First-principles data

When CsRbGe2Cl6 (Pm) is calculated with DFT (PBEsol), the average electronic part of the relative permittivity is 3.068 and the static refractive index n(0) averaged over directions is 1.752.
We ran DFT (r2SCAN) on KAlTi2O6 (Pmm2) (remark: doubtful: it includes the strain energy of another functional's geometry) and found that its formation energy per atom is -2.95 eV/atom.
We ran HSE06@PBE on Mg2ZnCl6 (C2/m) (ε_biax = +2% in the (100) plane, all other strains zero) and found that its calculated lowest direct bandgap is 6.105 eV.
We ran HSE06@PBE on a sheet of YOCl (on the lattice of BiOCl) and found that its calculated band-gap energy is 6.68 eV.
We ran DFT (PBEsol) on Sn3GeO8 (C2/m) (-1.6% uniaxial deformation along [010]) and found that its longest Sn–neighbour distance in the first coordination sphere is 2.086 Å and its mean strain normal to the load axis is 0.599 %.
When Mo4S3Se5 (P3m1) is calculated with PBE0@PBE, the calculated lowest direct bandgap is 2.392 eV.
We ran DFT (PBEsol) on SiGe (R-3m) (-2% uniaxial strain along [11-20]) (remark: doubtful: the result may have an error that comes from the set-up or the analysis; without LO-TO splitting) and found that its highest-frequency Γ mode without LO–TO splitting is 467 1/cm. Measurements on Si0.5Ge0.5 (diamond-type random alloy, Fd-3m) find a highest zone-centre phonon of 490 cm⁻¹ (film, 300 K, Raman scattering).
When LiTaO3 (Amm2) is calculated with DFT (LDA), the V/N is 11.9 A^3/atom. Measurements on LiTaO3 (R3c) find a volume of 10.57 Å³/atom (293 K, diffraction).